Calculations on Al₅CuMoW (space group P4/mmm) with PBEsol yield a lowest optical phonon at the zone centre (negative if imaginary) of 97.15 cm⁻¹.
Measurements on unstrained ZnO (hexagonal, P63mc) find a bulk modulus of 143 GPa (293 K, polycrystal average from single-crystal data). Calculations on ZnO (zinc oxide) (space group F4̄3m) (biaxially strained by -1% in the (001) plane) with PBEsol yield a bulk modulus of 150 GPa.
Calculations on Mg₂SrN₂ (space group P3̄m1) (biaxially strained by +1.6% in the (0001) plane) with PBEsol yield a strain normal to the (0001) plane of -0.909 %.
Calculations on GaAl₂N₃ (space group Immm) with r²SCAN (remark: without LO-TO splitting) yield a top optical phonon of 674 cm-1.
In experiments on FeSi (P213), the band gap is 0.06 eV (ε, B20). Calculations on B20 iron monosilicide with HSE03 (remark: doubtful: the step to a band edge, which was taken from another method's bands, may not hold here) yield a theoretical band gap of 1.18 eV.
With PBEsol, we obtain for AlCu₂Ru (space group P3̄m1) a density of states within about 0.2 eV of the Fermi level of 0.809 states/eV per atom, a shear modulus (Hill average) of 73.98 GPa, a Young's modulus (Hill average) of 195.3 GPa, an elastic constant C11 of 291.1 GPa, an elastic constant C12 of 162.3 GPa and an elastic constant C13 of 96.61 GPa.
With PBEsol, we obtain for TaNbC₂ (space group P4/nmm) (at the lattice parameters of HfTaC₂) a density of states within about 0.2 eV of the Fermi level of 0.364 states/eV per atom.
Calculations on CuAl2-type dichromium boride with PET-OMAD-S (machine-learned potential) (remark: without LO-TO splitting) yield a top optical phonon of 628 cm-1.
Calculations on antifluorite potassium selenide with GW (G₀W₀@PBEsol) yield a theoretical smallest direct gap of 3.906 eV.
When unstrained K (bcc, Im-3m) is measured, the band gap is 0 eV (a metal, no gap). Calculations on K (potassium) (space group Im3̄m) (uniaxially strained by +2% along [110]) with LDA yield a theoretical band gap of 0.00 eV.
Experiment gives LaAlO3 (R-3c) at ambient pressure a volume of 11.05 Å³/atom (diffraction). Calculations on rhombohedral LaAlO3 (space group R-3c) (at 2 GPa) with SCAN yield a volume of 10.7 Å³/atom.
Measurements on Mg (P63/mmc) find a highest zone-centre phonon of 7.23 THz (hcp, 290 K, Γ3+ mode, from force-constant fit to measured phonon data). Calculations on hcp magnesium with SevenNet-l3i5 (machine-learned potential) (remark: without LO-TO splitting) yield a top optical phonon of 213 cm-1.